DFT results

GGA-PBEsol gives the (11-20) surface of RbLi2H3 in P-3m1 (10.0 Å film) (remark: doubtful: the cells may differ in a second way, such as a distortion that only some of them made, so their differences needn't come from the stated change) a calculated band gap of 2.04 eV.
In the lab, MgSiN2 (Pna21) shows a = 5.271, b = 6.469, c = 4.984 Å (10 K, time-of-flight neutron powder diffraction, on the paper's own axes). GGA-PBEsol gives orthorhombic MgSiN2 an a-axis lattice constant of 5.277 Å, a unit-cell parameter b of 6.470 Å and a length of lattice vector c of 4.994 Å.
rVV10 predicts that a (001) film of VSi2 (about 10 Å thick, with Ta for the outermost V) has a workfunction of 4.06 eV.
PET-OMat-S (machine-learned potential) predicts that Co2VTiSi2 in P21/m has a ΔE_f of -0.71 eV per atom.
HSE06@PBE gives a ZnMg3O4(100) slab in I4/mmm (6.4 Å film) an ionization potential (IP) of 6.24 eV.
GGA-PBEsol predicts that InCuF4 in C2/m has a calculated minimum direct energy gap of 0.212 eV.
r²SCAN predicts that a Ti dopant on a Ta site in RuTa in R-3m (1 in 16) has a mean density of states in a window of roughly ±0.4 eV centred on E_F of 0.911 states/eV per atom.
When SiC (F-43m) is measured, the band gap is 2.39 eV (3C). GGA-PBEsol gives 3C-SiC a calculated largest energy gap near the Fermi level of 1.242 eV and a calculated electronic gap between occupied and empty levels of 1.242 eV.
optB86b-vdW predicts that a neutral Ga-on-Cd antisite defect in defect chalcopyrite Ga2CdSe4 (under +3% of biaxial strain in the (001) plane, 35-atom cell, from the pure elements) (remark: doubtful: it includes the strain energy of another functional's geometry) has a ΔE_f of 0.91 eV.
GGA-PBEsol predicts that the (100) surface of TiNiGe2 in Pmn21 (7.7 Å film) has a mean distance to the closest neighbouring atom of 2.453 Å, a film thickness measured between the outermost atomic centers of 6.172 Å and a shortest interatomic distance of 2.342 Å.
GGA-PBE predicts that a NiCoRu2(110) slab in Pmmm (4.2 Å film) has a mean density of states in a window of roughly ±0.2 eV centred on E_F of 1.312 states/eV per atom, a DOS spin polarization near E_F of -6.48 % and a maximum spin magnetic moment on a single atom of 1.248 μ_B.
RPBE gives In2PAs in Pm a conduction-band effective mass of 0.03 m_e.
PET-OMat-S (machine-learned potential) gives Al substituting for Si (site 2 of 2) in Si3GeO8 in Cmmm (1 in 6) a substitution energy E_sub of 0.94 eV.
HSE06@PBE gives the (11-20) surface of B2NP in P3m1 (5.8 Å film) an ionization potential (IP) of 5.71 eV.
GGA-PBEsol predicts that a 2D form of PtTe2 has a calculated band gap of 0.73 eV.
GGA-PBEsol gives Mo3Ti3C4Si2 in P3m1 a mean density of states in a window of roughly ±0.4 eV centred on E_F of 0.490 states/eV per atom.
rev-vdW-DF2 predicts that a 2D form of Sn2HfSSe5 in Cm (2 layers) (remark: doubtful) has an ionization potential (IP) of 6.07 eV.
GGA-PBE gives an alpha-GeTe(11-20) slab in R3m (16.9 Å film) a mean distance to the closest neighbouring atom of 2.802 Å, a film thickness measured between the outermost atomic centers of 15.03 Å and a shortest interatomic distance of 2.774 Å.
rSCAN gives Al3As2Sb in Imm2 (remark: doubtful: it includes the strain energy of another functional's geometry) a ΔE_f of -0.50 eV per atom.
GGA-PBEsol gives a W6Nb(110) slab in C2/m (8.8 Å film) a workfunction of 4.35 eV.
MACE-MPA-0+D3(BJ) (machine-learned potential) gives an epsilon-CoSi(001) slab (6.6 Å film) a γ_surf of 2.81 J m⁻².
r²SCAN predicts that a neutral vacant W site (next to 5 S and 1 Se) in W3S4Se2 in Cm (27-atom cell, from the pure elements) (remark: doubtful: it includes the strain energy of another functional's geometry) has a ΔE_f of 6.39 eV.
GGA-PBEsol predicts that the (100) surface of GaAlN2 in Pmn21 (6.3 Å film) has an EA of 3.61 eV.
When SiP (Cmc21) is measured, the band gap is 1.71 eV. PBE+D3 predicts that orthorhombic SiP has a calculated band gap of 1.04 eV.